- orthorhombic MnFeSiO5 (space group Pnnm, #58): r²SCAN+U volume 12.3 Å³/atom
- cubic SrY15Au16 (space group Fm-3m, #225), (331) slab: r2SCAN E_surf 1.10 J m⁻²
- PrPt2Zn4 (space group P42/mnm), (100) surface: r2SCAN E_surf 1.21 J m⁻²
- hexagonal KGeP (space group P6_3mc, #186), (21-30) slab: r²SCAN+rVV10 E_surf 0.62 J m⁻²
- monoclinic CaV5O7 (space group P2_1, #4): r²SCAN+U calculated band-gap energy 0.39 eV
- cubic PrAu2In (space group Fm-3m, #225): PBEsol volume 21.9 Å³/atom; vs experimental value: volume 21.95 Å³/atom (diffraction)
- rhombohedral Tb2SBr2 (space group R-3m, #166): r²SCAN+D4 rigidity modulus 11 GPa, Young's modulus 30 GPa
- monoclinic NiCu4Al5 (space group C2/m, #12), (30-1) slab, NSP calculation: r2SCAN work function 4.61 eV
- kappa-phase Hf9Mo4B: r2SCAN volume 19.1 Å³/atom; vs experimental value: volume 19.27 Å³/atom (diffraction)
- tetragonal AgGa5Se4S4 (space group P-42m, #111): r2SCAN volume 23.3 Å³/atom
- orthorhombic ScInTe3 (space group Cmc2_1, #36), (010) slab: the study of adsorption in HSE06 (starting from r²SCAN+rVV10's structures) HSE06-calculated sulfur adsorption energy ΔE_S 1.30 eV
- orthorhombic ZrIr (space group Cmcm, #63), (010) slab: r2SCAN work function 3.84 eV
- orthorhombic Li4Mn(BO3)2 (space group Pnnm, #58): HSE06 calculated E_g^dir 4.88 eV, density 2.76 g/cc, formation energy with respect to competing phases 13 meV per atom
- hexagonal Hf2NiAl3 (space group P6_3/mmc, #194), (20-21) slab: r2SCAN E_surf 1.88 J m⁻²
- triclinic Fe21O23 (space group P1, #1): r²SCAN+U total magnetic moment per atom 0.00 Bohr magnetons per atom
- monoclinic AgSn2Sb3 (space group Cc, #9), (010) slab: r²SCAN+rVV10 work function 4.57 eV